{"formula": "Na₆CSe", "sg": "P6̄m2", "case": "lattice fixed to that of Na₆CTe", "xc": "PBE", "theoretical band gap [eV]": 0.00}
{"formula": "W₃CrN₄", "sg": "C2/m", "case": "pressure: 10 GPa", "xc": "HSE06", "net spin moment [μ_B/atom]": 0.00}
{"formula": "ε-CoSi", "xc": "GFN1-xTB (tight binding)", "atomic volume [Å³/atom]": 11.5}
{"formula": "PbSrTi₂O₆", "sg": "P4/mmm", "case": "lattice fixed to that of PbCaTi₂O₆", "xc": "HSE06", "theoretical band gap [eV]": 2.68, "observed": "Pb0.5Sr0.5TiO3 (alloy): optical gap = 3.55 eV (film)"}
{"formula": "orthorhombic Ni₂Si", "xc": "PBEsol", "lattice parameter along the a axis [angstrom]": 4.915, "cell length b [angstrom]": 3.700, "lattice constant c [angstrom]": 7.008, "ρ [g/cc]": 7.582, "average nearest-neighbor distance ⟨d_NN⟩ [angstrom]": 2.301, "shortest center-to-vertex distance in the Si coordination polyhedron [angstrom]": 2.291, "observed": "a = 5.001, b = 3.727, c = 7.054 Å (powder, Guinier X-ray diffraction, on the paper's own axes), density = 7.405 g/cm³ (X-ray)"}
{"formula": "Ti5VO10", "sg": "Amm2", "xc": "LDA", "electronic DOS in a window of about ±0.4 eV centered on the Fermi energy [states/eV per atom]": 0.678, "DOS spin polarization near E_F [%]": 5.06, "maximum site-projected spin moment [μ_B]": 1.758}
{"formula": "LiC", "sg": "Immm", "case": "biaxial ε_∥ = +1%, (001) plane", "xc": "MACE-MPA-0 (machine-learned potential)", "ΔE vs. the undeformed cell [meV/atom]": 1.072, "mean in-plane stress (negative in compression) [GPa]": 1.442}
{"formula": "ordered Si₀.₅Ge₀.₅", "sg": "R3̄m", "case": "uniaxial strain ε = +3% along [112̄0]", "xc": "Tersoff (force field)", "remark": "without LO-TO splitting", "maximum zone-center phonon frequency (no LO-TO splitting) [cm-1]": 498, "observed": "Si0.5Ge0.5 (diamond-type random alloy, Fd-3m): highest zone-centre phonon = 490 cm⁻¹ (film, 300 K, Raman scattering)"}
{"formula": "Pb₄SSe₂Te", "sg": "P3m1", "case": "lattice fixed to that of Hg₄SSe₂Te", "xc": "PBEsol", "electronic DOS in a window of about ±0.2 eV centered on the Fermi energy [states/eV per atom]": 0.421}
{"formula": "PbSiC₂", "sg": "P6₃mc", "xc": "PET-OMat-S+D3(BJ) (machine-learned potential)", "ΔH_f [eV per atom]": 0.82}
{"formula": "ordered Cd₀.₅Zn₀.₅Te", "sg": "P3m1", "xc": "r2SCAN", "theoretical band gap [eV]": 1.24}
{"formula": "FeAsS", "sg": "P21/c", "case": "+6.75% shear strain between [100] and [010]", "xc": "HSE06", "remark": "doubtful: the step to a band edge, which was taken from another method's bands, may not hold here", "theoretical band gap [eV]": 1.48, "observed": "unstrained FeAsS (P21/c): band gap = 0.78 eV"}
{"formula": "Li₄AgInSn₂", "sg": "R3̄m", "xc": "PBEsol", "electronic DOS in a window of about ±0.2 eV centered on the Fermi energy [states/eV per atom]": 0.323}
{"formula": "PdTeSe", "sg": "P3m1", "xc": "PBE+D3(BJ)", "atomic volume [Å³/atom]": 21.5}
{"formula": "RbCuMnN₂", "sg": "P4̄m2", "case": "lattice fixed to that of RbCuTaN₂", "xc": "SCAN", "electronic DOS in a window of about ±0.2 eV centered on the Fermi energy [states/eV per atom]": 0.290, "DOS spin polarization near E_F [%]": 96.75, "maximum site-projected spin moment [μ_B]": 3.618}
{"formula": "ZrOS", "sg": "P2₁3", "xc": "r2SCAN", "polycrystalline Poisson's ratio ν (Hill average)": 0.320, "longitudinal acoustic velocity (polycrystalline average) [km s⁻¹]": 6.687, "aggregate shear-wave velocity V_S [km s⁻¹]": 3.441, "θ_D from elastic constants [K]": 458.9}
{"formula": "VRh3", "sg": "Pm-3m", "xc": "r2SCAN", "lowest zone-center optical phonon frequency (negative if imaginary) [cm-1]": 130.1}
{"formula": "Hf2Zr2TiN5", "sg": "R-3m", "xc": "rev-vdW-DF2", "remark": "doubtful: the k-mesh, or the interpolation on it, may be too coarse", "electronic DOS in a window of about ±0.2 eV centered on the Fermi energy [states/eV per atom]": 0.358}
{"formula": "TiMg", "sg": "P4/mmm", "xc": "PBEsol", "net spin moment [μ_B/atom]": 0.46}
{"formula": "EuMnSi₂O₆", "sg": "C2/c", "xc": "PBE+U", "maximum site-projected spin moment [μ_B]": 6.740}
{"formula": "Hg5S4Se", "sg": "Immm", "xc": "SCAN", "remark": "doubtful: it includes the strain energy of another functional's geometry", "ΔH_f [eV per atom]": 0.00}
{"formula": "InGa3B2N6", "sg": "P3m1", "xc": "HSE06@PBE", "theoretical lowest direct band-gap energy E_dir [eV]": 1.895}
{"formula": "MgSeO₄", "sg": "Cmcm", "xc": "PBEsol", "bulk modulus B [GPa]": 63}
{"formula": "PdNiIn₃", "sg": "P3m1", "case": "uniaxial strain ε = -1.5% along [0001]", "xc": "PET-OMAD-S (machine-learned potential)", "ΔE vs. the undeformed cell [meV/atom]": 2.243, "stress along the uniaxial loading direction (positive for tension) [GPa]": -2.660}